| Crystal | Symmetry | System | measured | Method | Result |
|---|---|---|---|---|---|
| ordered In0.125Ga0.375Al0.5Sb | R3m | - | - | DFT-PBEsol | ΔHf -0.1 eV atom⁻¹ |
| CdZn2S3 | P3m1 | - | - | DFT-PBEsol | average volume per atom 21 Å3/atom |
| Ge3 O8 Pb1 | C2/m | on the lattice of SnGe3O8 | - | DFT (LDA) | calculated band-gap energy 1.1 eV |
| Ag2HgSiSe3Te | Cm | - | - | PET-OMat-S (machine-learned potential) | K0 42 GPa |
| Mn3Si (trimanganese silicide) | Fm-3m | +0.5% biaxial strain in the (001) plane | unstrained Mn3Si (Fm-3m): volume = 11.71 Å³/atom (diffraction) | MACE-MPA-0 (machine-learned potential) | average volume per atom 11 Å3/atom |
| NbPSe | P4/nmm | on the lattice of UPSe | - | PBEsol+DMFT | largest lasting magnetic moment of any d shell in the paramagnetic regime 0.196 μ_B; maximum instantaneous local moment of a d shell 1.727 μ_B; quasi-particle mass in units of the bare band mass 1.138 |
| 1T-titanium diselenide | P-3m1 | - | refractive index = 5.92 | r²SCAN+D3(BJ) | reflectivity at 589 nm 38.00 %; n at 589 nm 2.042; k (589 nm) 1.980; n at 193 nm 1.054; k (193 nm) 1.635 |
| TiAl3-type Pd3In | I4/mmm | - | - | HSE12s | average volume per atom 16 Å3/atom |